Calculated properties

With PET-OMAD-S+D3(BJ) (machine-learned potential), we obtain for Cd5HgS4Se2 in P3m1, #156 a cell volume per atom of 25.2 Å³/atom.
Calculations on HgSn4SeTe4 in I4mm, #107 with optB88-vdW yield a cell volume per atom of 32.9 Å³/atom.
In the lab, BaSe (Fm-3m) shows a volume of 35.94 Å³/atom (diffraction). With vdW-DF-C09, we obtain for BaSe in P63/mmc, #194 a cell volume per atom of 35.0 Å³/atom.
When Mg2Mo3O8 (P63mc) is measured, the volume is 10.93 Å³/atom (293 K, diffraction). With HSE06 hybrid DFT, we obtain for Mg2Mo3O8 in P63mc (remark: doubtful: the cells may differ in a second way, such as a distortion that only some of them made, so their differences needn't come from the stated change) a cell volume per atom of 11.3 Å³/atom.
With PET-OMat-S (machine-learned potential), we obtain for CaPd2Sn in P4/mmm, #123 a cell volume per atom of 19.7 Å³/atom.
Calculations on FeIr7 in Fm-3m with SevenNet-l3i5 (machine-learned potential) (remark: not the ground state) yield a cell volume per atom of 14.2 Å³/atom.
With r2SCAN meta-GGA, we obtain for Zr2AgAl in Pmmm, #47 a cell volume per atom of 19.5 Å³/atom.
With PET-OMAD-S (machine-learned potential), we obtain for In6BiSbTe4 in C2/m, #12 a cell volume per atom of 28.8 Å³/atom.
With HSE06 hybrid DFT, we obtain for Rb2NaAuO in P4/mmm, #123 a cell volume per atom of 29.4 Å³/atom.
Experiment gives PtTe2 (P-3m1) a volume of 24.43 Å³/atom (diffraction). Calculations on moncheite (PtTe2) with r2SCAN meta-GGA yield a cell volume per atom of 26.1 Å³/atom.
In the lab, BAs (F-43m) at ambient pressure shows a volume of 13.63 Å³/atom (diffraction). With r²SCAN-L, we obtain for w-BAs (at 16 GPa) a cell volume per atom of 12.5 Å³/atom.
Calculations on SbNO in I212121 with DFT (PBEsol) yield a cell volume per atom of 19.9 Å³/atom.
Calculations on ScZnAlO4 in R3m, #160 (-3.6% uniaxial strain parallel to [0001]) with DFT-LDA yield a cell volume per atom of 10.3 Å³/atom.
Calculations on Ga3AlAs2Sb2 in Cmm2, #35 with r2SCAN meta-GGA yield a cell volume per atom of 25.8 Å³/atom.
Calculations on CdTl4Sb4S in R3m with PET-MAD-S 1.6 (machine-learned potential) yield a cell volume per atom of 35.1 Å³/atom.
Calculations on Cd2SnPbGe2P2As2 in P1, #1 with MACE-MPA-0 (machine-learned potential) yield a cell volume per atom of 24.9 Å³/atom.